Calculated properties

Measurements on BiCrO3 (monoclinic distorted perovskite, C2/c) find an ordered moment of 2.55 μB (powder, for Cr, neutron diffraction). We ran r2SCAN on BiCrO3 in R32 and found that its elastic constant C33 is 164.7 GPa, its elastic constant C44 is 52.39 GPa and its largest spin moment on one atom is 2.469 μB.